[RPBE] L21 FeCo₂In, (110)-oriented surface, 8.3 Å film: magnetic moment = 1.31 μB/atom
[r²SCAN] CoCuAl (F-43m), (110)-oriented surface, 3.9 Å film: magnetic moment = 0.47 μB/atom
[PBEsol] Co3Ni (P4/mmm), (110) surface, 3.4 Å film: magnetic moment = 1.54 μB/atom
[r2SCAN+rVV10] GdAlO₃ (R-3c): magnetic moment = 1.40 μB/atom
[PBE] Fe₅Co₂Pd₃ (P4/mmm): magnetic moment = 1.88 μB/atom
[LDA] MnFe₂Si (Fm-3m): magnetic moment = 0.75 μB/atom; vs lab value: saturation moment per atom 0.525 μB (magnetization)
[PBE] Fe₂NiO₃ (I4/mmm), (001)-oriented surface, 19.5 Å film (remark: doubtful): magnetic moment = 1.46 μB/atom
[revPBE] Na₂MnCl₄ (Pbam), (010)-oriented surface, 6.0 Å film: magnetic moment = 0.71 μB/atom